Calculated properties

Crystal, Symmetry, Case, Theory, Remark, Computed band-gap energy [eV], lab value
trigonal AsGa5N7Sb3, P3m1, -, HSE06, -, 0.0, -
rhombohedral AsInKLi, R3m, -, HSE06, -, 1.1, -
C2H5Cl, P21/c, at 3 GPa, HSE06+D3(BJ), -, 7.2, -
NbAg3, P4/nmm, -, LDA, -, 0.0, -
monoclinic Sb6SeSn3Te11, Cm, -, optB88-vdW, -, 0.3, -
C14H12O8S4, P-1, "+3.6% uniaxial strain along [100], other dimensions held", HSE06+D3(BJ), -, 1.7, -
orthorhombic PbSSe3Zn3, Pmm2, -, PBEsol+D3(BJ), -, 0.4, -
orthorhombic Al3NbRu4, Cmmm, "biaxial ε∥ = -0.8%, (100) plane", rMS-RPBEl, -, 0.0, -
tetragonal ordered HgSe0.5S0.25Te0.25, I-42m, -, HSE06, -, 0.0, -
monoclinic Cl6MgNi2, C2/m, -, r2SCAN, -, 2.5, -
trigonal ordered InTe0.5Se0.5, P-3m1, -, HSE06+D3(BJ), -, 0.9, -
monoclinic ordered Sr0.5Ca0.5Sn2, P2/m, -, r2SCAN, -, 0.0, -
tetragonal BaMnP2V, I-4m2, "-2.25% (001) biaxial strain, out-of-plane dimension fixed", r2SCAN, doubtful, 0.0, -
C4H12AuN2O6, C2/c, on the lattice of C4H12CuN2O6, HSEsol, -, 0.0, -
cubic ClFH8N2, F-43m, -, PBEsol, -, 5.5, -
trigonal F6MoSb, P-3, -, HSE06, "not the ground state; doubtful: the cells may be in different spin or electronic states, so their differences needn't come from the stated change", 3.0, -
orthorhombic C2MnY, Cmcm, spin spiral with a rotation angle of 90°, HSE06, -, 0.0, -
TiPt6Ge6, P6/mmm, -, HISS, -, 0.0, -
tetragonal Ge2NbSc2Ti, P-4m2, "biaxial ε∥ = +3%, (001) plane", OFR2, -, 0.0, -
Sn3SeTe2, C2/c, on the lattice of Pb3SeTe2, HSE06, -, 0.3, -
NbMo7, P4/mmm, at 10 GPa, MS0, -, 0.0, -
trigonal Ga2LaYZn2, P-3m1, -, PBEsol, -, 0.0, -
Cu2ZnVS4, I-4, on the lattice of Cu2ZnSnS4, PBEsol+DMFT, -, 0.0, -
rhombohedral ordered Cd0.2Hg0.4Zn0.4S, R3m, -, HSE06, -, 1.4, -
hexagonal Hf2S, P6_3/mmc, -, r²SCAN-L, -, 0.0, -
Ag2GeS3, Cmc21, -, r2SCAN, -, 0.9, "optical gap 2.04 eV (extrapolated as for an indirect gap, at an unstated temperature, by diffuse reflectance, on a polycrystalline sample)"
CdSiN2, I-42d, +2.4% biaxial strain in the (001) plane, HSE06, -, 3.0, -
trigonal Al6CoCu3, P3m1, -, HSE06, -, 0.0, -
NbSeTe, P1, -, HSE06+D3(BJ), -, 0.0, -
trigonal FePdPtTe6, P312, -, PBEsol, -, 0.0, -
orthorhombic AuFe8, Immm, FM state, HSE06, -, 0.0, -
orthorhombic AsB8P6Sb, Amm2, -1.2% [001] uniaxial strain, DD-RSH-CAM, -, 1.6, -